crystal, symmetry, system, theory, remark, result, observed
KSbF6, Fm-3m, -, DD-PBE0, -, calculated band gap 13.28 eV, -
intermetallic ZrNbW4, #216, -, PBEsol, -, lowest q = 0 optical phonon frequency ν_opt (minus sign if imaginary) 123.7 cm⁻¹; λ 0.298; 300 K electron mean free path 9.369 nm, -
NiO2, P63mc, +0.75% biaxial strain in the (0001) plane, rVV10, doubtful: it relaxed to a cell whose proportions differ from the given one's by over 8%, lowest q = 0 optical phonon frequency ν_opt (minus sign if imaginary) 37.09 cm⁻¹, -
intermetallic Hf2Ru, #164, -, HSE06, -, E_form -0.36 eV/atom, -
Ga4In2PSb5, #156, -2.4% biaxial strain parallel to (11-20), MACE-MPA-0 (machine-learned potential), -, lowest q = 0 optical phonon frequency ν_opt (minus sign if imaginary) 24.55 cm⁻¹, -
Ti4ZnCoN2 (titanium zinc cobalt nitride), #38, +2.4% biaxial strain parallel to (010), PET-OMat-S (machine-learned potential), without LO-TO splitting, highest Γ-point phonon frequency 599 cm⁻¹, -
Hg3ZnS4 (mercury zinc sulfide), #160, -, vdW-DF-cx, -, E_form -0.32 eV/atom, -
Rb2PBr5, #107, -, BLYP+D3(BJ), -, elastic constant C13 13.84 GPa; elastic constant C33 24.08 GPa; elastic constant C44 12.28 GPa; Poisson's ratio (Hill) 0.275; aggregate compressional wave velocity VP 2.832 km s⁻¹; vt (polycrystal) 1.578 km s⁻¹, -
Li2TiN2 (lithium titanium nitride), #164, -, HSEsol, -, calculated band gap 1.85 eV, -
intermetallic TiIrCoIn, #216, -, PBEsol+DMFT, -, calculated band gap 0.00 eV, -
K2AcSbTe4, #10, -, PBEsol, -, G_VRH 14.48 GPa; aggregate Young's modulus Y (VRH) 36.75 GPa; Poisson's ratio (Hill) 0.269; aggregate compressional wave velocity VP 2.974 km s⁻¹; vt (polycrystal) 1.673 km s⁻¹, -
intermetallic Nb2Mo3, #12, -, RPA@r2SCAN, -, E_form -0.08 eV/atom, -
intermetallic HfTiSn4, #97, -, PBEsol, doubtful: two programs disagree under PBEsol, maximum zone-centre vibrational frequency of the computational cell 261.5 cm⁻¹, -
Na2TeF6, P-31m, -, r²SCAN, -, E_form -2.55 eV/atom, -
AgSbS2 (silver antimony sulfide), #62, -, BLYP, -, calculated Eg^dir 1.354 eV, "AgSbS2 (miargyrite, monoclinic, Cc): band gap 1.72 eV (powder, diffuse reflectance spectroscopy)"
TiVS4 (titanium vanadium sulfide), #10, -, rVV10, -, ρ 3.371 g/cm³; mean distance to the closest neighbouring atom 2.402 Å; a 5.744 Å; unit-cell parameter b 3.349 Å; lattice constant c 5.814 Å; cell angle beta (conventional cell) 90.09 deg, -